{"compound": "CrF5", "space_group": "C2/c", "system": "neutral Cu interstitial, 36-atom cell", "method": "rVV10", "calculated largest spacing between adjacent energy levels near the Fermi level [eV]": 0.239, "calculated HOMO-LUMO energy gap ΔE_HL [eV]": 0.000}
{"compound": "BeZn2SeTe2(11-20)", "space_group": "No. 156", "system": "6.1 Å thin film", "method": "PBEsol", "electron affinity (EA) [eV]": 3.96}
{"compound": "NbAu4", "space_group": "No. 166", "method": "LDA", "mean density of states in a window of roughly ±0.2 eV centred on E_F [states/eV per atom]": 0.494}
{"compound": "Cs2KRbTe6", "space_group": "No. 8", "method": "TPSSh", "remark": "doubtful: it includes the strain energy of another functional's geometry", "ΔE_mix vs. Cmc21 CsRbTe3 and Cmc21 CsKTe3 [meV atom⁻¹]": 0.551}
{"compound": "Ti2In2N", "space_group": "No. 166", "method": "r2SCAN", "unit cell dimension a [angstrom]": 3.131, "lattice parameter c [angstrom]": 29.06, "mass per unit volume [g/cm3]": 6.853, "mean nearest-neighbor separation [angstrom]": 2.395, "closest atom–atom distance [angstrom]": 2.106}
{"compound": "VNi", "space_group": "P4/mmm", "method": "PBEsol", "bulk modulus B [GPa]": 229}
{"compound": "AgCu7", "space_group": "Fmmm", "system": "Au substituting for Ag, 1 in 4", "method": "r2SCAN+SOC", "mean density of states in a window of roughly ±0.4 eV centred on E_F [states/eV per atom]": 0.286}
{"compound": "Ag5Cu3", "space_group": "I4mm", "method": "PBEsol", "bulk modulus B [GPa]": 133}
{"compound": "TiRh2Al(100)", "space_group": "No. 139", "system": "6.2 Å thin film", "method": "HISS", "calculated bandgap energy [eV]": 0.00}
{"compound": "Ta8Pd", "system": "(100) thin film, thickness ~10 Å, V replacing the outermost Ta atoms", "method": "HSE06", "calculated bandgap energy [eV]": 0.00}
{"compound": "rutile SnO2", "space_group": "P42/mnm", "system": "(101) surface, 5.3 Å film", "method": "r2SCAN", "surface energy per unit area [J/m²]": 1.64}
{"compound": "Sn3O4", "space_group": "No. 14", "system": "Pt_Sn center (6-fold site), 1 out of 12", "method": "HSE06", "calculated largest spacing between adjacent energy levels near the Fermi level [eV]": 2.020, "calculated HOMO-LUMO energy gap ΔE_HL [eV]": 2.020, "experiment": "Sn3O4 (P21/c): band gap 2.61 eV (nanostructure, diffuse reflectance)"}
{"compound": "ZrRhCuIn", "system": "(110) thin film, thickness ~9 Å, Ag replacing the outermost Cu atoms", "method": "vdW-DF3-opt2", "mean density of states in a window of roughly ±0.2 eV centred on E_F [states/eV per atom]": 0.761}
{"compound": "ZrTiTa2Si8", "space_group": "Amm2", "system": "neutral Si-on-Ta antisite, 36-atom cell, from the pure elements", "method": "PBEsol", "remark": "doubtful: it relaxed to a cell whose proportions differ from the given one's by over 8%", "ΔE_f [eV]": 2.63}
{"compound": "Co2Pd2Ni5", "space_group": "C2/m", "system": "(100) surface, 10.2 Å film", "method": "r2SCAN", "surface energy per unit area [J/m²]": 2.61}
{"compound": "Sr2Pd3Ge", "space_group": "No. 166", "system": "neutral Ge_Pd center, 24-atom host supercell", "method": "r2SCAN+SOC", "mean density of states in a window of roughly ±0.4 eV centred on E_F [states/eV per atom]": 0.413}
{"compound": "Rh5PdSe8", "space_group": "No. 119", "system": "neutral Se_Rh center (4-fold site), vs. pure elements, 28 atoms/cell", "method": "HSE06", "remark": "doubtful: it includes the strain energy of another functional's geometry", "ΔE_f [eV]": 1.58}
{"compound": "SrMg2PtGa", "system": "(100) thin film, thickness ~9 Å, Al replacing the outermost Ga atoms", "method": "PBEsol", "E_vac − E_F [eV]": 3.43}
{"compound": "Ti8N3O", "space_group": "No. 12", "system": "neutral N_i center, 36-atom host supercell", "method": "r2SCAN", "mean density of states in a window of roughly ±0.4 eV centred on E_F [states/eV per atom]": 0.558}
{"compound": "TlF", "system": "(010) thin film, thickness ~9 Å, K replacing the outermost Tl atoms", "method": "r2SCAN", "electron affinity (EA) [eV]": 1.01}
{"compound": "SrRh2Sn2", "space_group": "No. 129", "system": "neutral Va_Sr center, 30-atom host supercell", "method": "r2SCAN", "mean density of states in a window of roughly ±0.4 eV centred on E_F [states/eV per atom]": 0.516}
{"compound": "hollandite-type KCr4O8", "method": "r2SCAN+rVV10", "mean density of states in a window of roughly ±0.4 eV centred on E_F [states/eV per atom]": 0.288, "degree of spin polarisation around E_F [%]": 100, "highest spin magnetic moment among all atomic sites [μB]": 2.068}
{"compound": "In3Ga5P8", "space_group": "Fmm2", "system": "Ge substituting for Ga (site 1 of 4), 1 in 10", "method": "HSE06", "calculated largest spacing between adjacent energy levels near the Fermi level [eV]": 1.496, "calculated HOMO-LUMO energy gap ΔE_HL [eV]": 0.000}
{"compound": "Pd3AuCu(001)", "space_group": "No. 15", "system": "4.5 Å thin film", "method": "PBEsol", "mean density of states in a window of roughly ±0.2 eV centred on E_F [states/eV per atom]": 1.555}